DFT (r2SCAN) run on ordered Ga0.5Al1.5O3 [R-3], R-3 order with 12% unlike pairs finished: calculated bandgap = 5.33 eV; vs observed: Ga0.5Al1.5O3 (alloy, R-3c): band gap = 7.88 eV (film, XPS energy-loss onset)
DFT (r2SCAN) run on Al3In3P4As2 [Cm], +1.6% biaxial strain in the (010) plane finished: calculated bandgap = 1.65 eV
DFT-LDA run on ordered Mg0.5Zn0.5O [P-3m1] finished: calculated bandgap = 2.15 eV; vs observed: Mg0.5Zn0.5O (alloy): band gap = 4.5 eV (film)
DFT (PBE) run on MnFe2Pt [P-6m2] (remark: doubtful) finished: calculated bandgap = 0.00 eV
hybrid DFT (HSE06) run on HgZn5Te6 [P3m1] finished: calculated bandgap = 1.54 eV
HSE06@PBE run on ordered SnS0.375Se0.375Te0.25 [Pm], +3% uniaxial strain along [100], other dimensions held finished: calculated bandgap = 0.82 eV
revPBE run on HfZrO4 [P21], -1.6% biaxial strain in the (100) plane finished: calculated bandgap = 3.70 eV
mBJ run on β-Si3N4 [P63/m], +0.75% biaxial strain in the (0001) plane finished: calculated bandgap = 5.73 eV; vs observed: unstrained Si3N4 (amorphous): band gap = 5.0 eV (stoichiometric)
PBE0 run on BiFeV [F-43m] finished: calculated bandgap = 2.18 eV
HSEsol run on Ga2Th [I41/amd], +1.6% biaxial strain in the (001) plane, other dimensions held finished: calculated bandgap = 0.00 eV; vs observed: unstrained Ga2Th (Cc type, tetragonal, I41/amd): band gap = 0 eV (a metal, no gap)
PBE0@PBE run on PtSnSe4, isolated sheet, +1.2% uniaxial strain in its plane, at right angles to a shortest lattice vector finished: calculated bandgap = 2.13 eV
GW (G0W0@PBE) run on alpha-CaF2 finished: calculated bandgap = 10.93 eV; vs observed: band gap = 12.11 eV (fluorite, 298 K)
DFT-LDA run on TiS2 [I-42d], at 1.5 GPa finished: calculated bandgap = 1.14 eV; vs observed: TiS2 (C6 (CdI2 type), P-3m1) at ambient pressure: optical gap = 0.7 eV (298 K, near-stoichiometric, slightly Ti-rich)
HSE06@PBE run on NaSr2AsI2 [P-6m2] finished: calculated bandgap = 1.55 eV
GW (G0W0@LDA) run on stishovite (SiO2) [P42/mnm] finished: calculated bandgap = 8.01 eV; vs observed: optical gap = 8.75 eV (single crystal, 290 K, optical absorption threshold)
DFT-LDA run on ZrTi4Nb3N8 [R3m] finished: calculated bandgap = 0.00 eV
HSE06@PBE run on SbNbC2, isolated sheet, +2.4% uniaxial strain in its plane, at right angles to a shortest lattice vector finished: calculated bandgap = 1.32 eV
r²SCANh run on V2HgP4O14 [P-1], -3% biaxial strain in the (010) plane finished: calculated bandgap = 1.17 eV
DFT-LDA run on PbMo6S8 [R-3], -3% biaxial strain in the (0001) plane finished: calculated bandgap = 0.00 eV
HSE06@PBE run on ordered Ga0.75Al0.25As [P3m1] finished: calculated bandgap = 1.46 eV; vs observed: Ga0.75Al0.25As (alloy, F-43m): band gap = 1.81 eV (film, 300 K, direct, reflectivity)
HSE06@PBE run on La2LuAl3O9 [Cmmm], at 5 GPa finished: calculated bandgap = 5.03 eV
DFT (PBE) run on SnGe3Si2N8 [Pm], +3% shear strain between [001] and [010] finished: calculated bandgap = 2.01 eV
DFT (PBE) run on PdCo3Si8 [R-3m], at 7.5 GPa finished: calculated bandgap = 0.00 eV
DFT (r2SCAN) run on ZnSiN2 [R3m], +2.4% biaxial strain in the (0001) plane, other dimensions held finished: calculated bandgap = 0.81 eV
hybrid DFT (HSE06) run on NaCl-type AlAs finished: calculated bandgap = 0.00 eV; vs observed: AlAs (cubic, F-43m): band gap = 2.16 eV (indirect)
DFT (PBEsol) run on Ge4InBi3Te10 [Pm] finished: calculated bandgap = 0.00 eV
DFT (PBEsol) run on AlScLa2O6 [R-3] finished: calculated bandgap = 4.31 eV
HSE03 run on Ge2N2O [Cmc21], +2% biaxial strain in the (001) plane finished: calculated bandgap = 3.46 eV
DFT (PBEsol) run on Al2In4P3As3 [Pmm2], -3% biaxial strain in the (001) plane, other dimensions held finished: calculated bandgap = 0.90 eV
GW (G0W0@PBE) run on ordered Ge0.25Si0.75 [P3m1], -1.2% biaxial strain in the (0001) plane finished: calculated bandgap = 0.87 eV
HSE06@PBE run on ordered Al0.5Ga0.5N [P4/mmm] finished: calculated bandgap = 2.36 eV
HSE03 run on CuK2SbI6 [Fm-3m] finished: calculated bandgap = 0.45 eV